Simulation summary

We ran PET-OMAD-S (machine-learned potential) on ZrTiO4 (Cmmm) (+1.6% biaxial strain in the (100) plane) and found that its average volume per atom is 12 Å³ per atom.

We ran DFT-PBEsol on ordered Cs0.5Na0.5PbBr3 (#123) and found that its average volume per atom is 40 Å³ per atom.

When ordered Ba0.5Sr0.5TiO3 (#99) (-1% biaxial strain in the (110) plane) is calculated with DFT-PBEsol, the average volume per atom is 12 Å³ per atom.

When YLuAl2O6 (#164) is calculated with SevenNet-l3i5 (machine-learned potential), the average volume per atom is 12 Å³ per atom.

Measurements on ZrC (Fm-3m) find a volume of 12.98 Å³/atom (298 K, diffraction). When rock-salt ZrC (Fm-3m) is calculated with SCAN, the average volume per atom is 13 Å³ per atom.

We ran PET-OMAD-S+D3(BJ) (machine-learned potential) on YLuV2O8 (#119) (+3% biaxial strain in the (001) plane) and found that its average volume per atom is 13 Å³ per atom.

Measurements on AgBr (Fm-3m) find a volume of 24.07 Å³/atom (diffraction). We ran PBEsol+D3 on rock-salt AgBr (Fm-3m) and found that its average volume per atom is 22 Å³ per atom.

When SbScSeTe2 (R3m) is calculated with DFT (LDA), the average volume per atom is 27 Å³ per atom.

When GeSn2N4 (#11) (+1.5% uniaxial strain along [001]) is calculated with PET-OMat-S (machine-learned potential), the average volume per atom is 16 Å³ per atom.

When Pt6GeIn (P4/mmm) (at 1.5 GPa) is calculated with PET-OMat-S (machine-learned potential), the average volume per atom is 16 Å³ per atom.

Experiment gives BiTe (P-3m1) a volume of 33.94 Å³/atom (diffraction). When bismuth monotelluride (#166) is calculated with GFN1-xTB (tight binding) (remark: doubtful: it relaxed to a cell whose proportions differ from the given one's by over 8%), the average volume per atom is 29 Å³ per atom.

Experimentally, Ni3Fe (Pm-3m) has a volume of 11.14 Å³/atom (diffraction). We ran vdW-DF-C09 on L12 Ni3Fe (#221) and found that its average volume per atom is 11 Å³ per atom.

We ran DFT-PBEsol on FePt2Cu (#123) and found that its average volume per atom is 13 Å³ per atom.

When Sr2Hg4CdIn (#166) (+1.6% uniaxial strain along [1-100]) is calculated with PET-MAD-S 1.6 (machine-learned potential), the average volume per atom is 26 Å³ per atom.

Experimentally, unstrained BaTiO3 (P4mm) has a volume of 12.86 Å³/atom (diffraction). When tetragonal barium metatitanate (+2% uniaxial strain along [100]) is calculated with DFT-r2SCAN, the average volume per atom is 13 Å³ per atom.

We ran DFT-r2SCAN on Pt3IrSi4 (#8) (-1.5% uniaxial strain along [001]) and found that its average volume per atom is 15 Å³ per atom.

We ran DFT-PBE on GeSi2S6 (C222) and found that its average volume per atom is 28 Å³ per atom.

In the lab, PbWO4 (I41/a) at ambient pressure shows a volume of 14.91 Å³/atom (diffraction). When scheelite-type PbWO4 (I41/a) (at 6 GPa) is calculated with r2SCAN+rVV10, the average volume per atom is 14 Å³ per atom.

We ran DFT-PBE on LuTaP2Cl2 (#166) and found that its average volume per atom is 22 Å³ per atom.

When TeSe5 (#3) is calculated with PET-OMAD-S+D3(BJ) (machine-learned potential), the average volume per atom is 24 Å³ per atom.

Experiment gives Ge (Fd-3m) a volume of 22.64 Å³/atom (298 K, diffraction). When simple cubic Ge (Pm-3m) is calculated with PET-MAD-S 1.6 (machine-learned potential), the average volume per atom is 19 Å³ per atom.

When unstrained SiO2 (P63/mmc) is measured, the volume is 15.23 Å³/atom (diffraction). When beta-tridymite silicon(IV) oxide (-1.2% uniaxial strain along [11-20]) is calculated with DFT-r2SCAN, the average volume per atom is 17 Å³ per atom.

We ran MACE-MPA-0 (machine-learned potential) on AgBSi (P63/mmc) (remark: doubtful: it relaxed to a cell whose proportions differ from the given one's by over 8%) and found that its average volume per atom is 14 Å³ per atom.

When WIrO4 (#65) (-0.8% uniaxial strain along [010]) is calculated with PW91, the average volume per atom is 11 Å³ per atom.

Measurements on AlTaO4 (C2/m) find a volume of 11.73 Å³/atom (diffraction). When aluminum orthotantalate (#36) is calculated with MACE-MPA-0 (machine-learned potential), the average volume per atom is 12 Å³ per atom.

We ran DFT-PBE on KLiNb2O6 (R32) and found that its average volume per atom is 12 Å³ per atom.

We ran MACE-MPA-0 (machine-learned potential) on ordered PbTe0.5S0.5 (#166) (+1% uniaxial strain along [11-20]) and found that its average volume per atom is 31 Å³ per atom.

Measurements on unstrained LiH (Fm-3m) find a volume of 8.16 Å³/atom (diffraction). We ran PET-OMAD-S (machine-learned potential) on LiH (Fm-3m) (+1% biaxial strain in the (001) plane) and found that its average volume per atom is 8 Å³ per atom.

When VW (Cmmm) (-3% biaxial strain in the (001) plane) is calculated with CHGNet 0.3.0 (machine-learned potential), the average volume per atom is 15 Å³ per atom.

Experimentally, NiAs (P63/mmc) has a volume of 14.07 Å³/atom (diffraction). We ran DFT-PBEsol on nickeline (nickel monoarsenide) (#194) (started as P63/mmc) and found that its average volume per atom is 14 Å³ per atom.

When LaCu2 (P6/mmm) is measured, the volume is 20.76 Å³/atom (diffraction). When LaCu2 (#191) is calculated with DFT-r2SCAN, the average volume per atom is 21 Å³ per atom.

We ran WC on Nb3V3Sn2 (#155) (+1.6% biaxial strain in the (0001) plane) and found that its average volume per atom is 17 Å³ per atom.